DFT results

* CdTe (cadmium telluride) (#186): HSE06@PBE computed smallest direct gap 1.453 eV [measured: CdTe (F-43m): band gap = 1.44 eV]
* HfZrTi2O8 (#25): LDA computed smallest direct gap 2.199 eV
* InGa2P3 (Cm), +2.25% uniaxial strain along [100]: GGA-PBE computed smallest direct gap 1.107 eV
* Ga3As2P (P3m1): HSE06 computed smallest direct gap 1.772 eV